| compound | symmetry | case | method | remark | result | experiment |
|---|---|---|---|---|---|---|
| copper indium aluminum oxide (Cu4In3AlO8) | P2/m, no. 10 | - | DFT (PBEsol) | - | volume 13 Å³/atom | - |
| indium gallium nitride (InGaN2) | P3m1, no. 156 | in the InAlN2 lattice | PBE0 | - | calculated smallest direct gap 2.277 eV | In0.5Ga0.5N (alloy, wurtzite, P63mc): band gap 1.75 eV (film, 295 K, optical absorption) |
| tin silicide (SnSi3) | P3, no. 143 | - | DFT (PBE) | - | density 3.545 g/cm³; mean distance to the nearest neighbour 2.431 Å; lattice constant a 7.018 Å; lattice constant c 6.687 Å; mean distance from the Sn site to its 4 nearest neighbours 2.642 Å | - |
| magnesium zinc oxide (MgZn2O3) | C2/m, no. 12 | [100] axis strained uniaxially by +0.8% | DFT (LDA) | - | volume 9 Å³/atom | - |
| potassium mercury bromide (KHgBr3) | R3c, no. 161 | - | revPBE+D3(BJ) | doubtful: it includes the strain energy of another functional's geometry | formation energy -1.2 eV/atom | KHgBr3 (phase not stated): formation enthalpy -550.2 kJ/mol |
| Ti | Im-3m | at 1.5 GPa | PET-OMAD-S (machine-learned potential) | - | volume 16 Å³/atom | Ti (Im-3m) at ambient pressure: volume 17.68 Å³/atom (298 K, diffraction) |
| indium gallium nitride (In2Ga5N7) | I-4m2, no. 119 | - | GFN1-xTB (tight binding) | without LO-TO splitting | highest zone-center phonon 490 cm-1 | - |
| NaLiC2 | Imm2 | - | PW91 | - | electron effective mass 0.80 m_e | - |
| Cu12AlZnBi2 | P-6m2 | -0.8% uniaxial strain along [11-20] | PET-MAD-S 1.6 (machine-learned potential) | - | energy relative to the unstrained cell 0.199 meV/atom; uniaxial stress, positive in tension -0.571 GPa | - |
| 21R-CSi | - | [1-100] axis strained uniaxially by +0.75% | DFT (PBEsol) | - | hole mass (harmonic mean over directions) 0.623 m_e; energy relative to the unstrained cell 0.820 meV/atom; uniaxial stress, positive in tension 3.443 GPa | unstrained CSi (6H, P63mc): hole mass 1 m_e (single overall value) |
| Co-Au-In compound Co2AuIn2 | P3m1, no. 156 | - | DFT (PBEsol) | - | density 10.94 g/cm³; mean distance to the nearest neighbour 2.548 Å; lattice constant a 4.277 Å; lattice constant c 5.218 Å; mean distance from the Co site to its 11 nearest neighbours 2.692 Å | - |
| MnFeCo3Ni3 | P-4m2 | - | vdW-DF2 | - | density of states within about 0.2 eV of the Fermi level 1.042 states/eV per atom; spin polarisation near the Fermi level -59.02 %; largest spin moment on one atom 3.311 μB | - |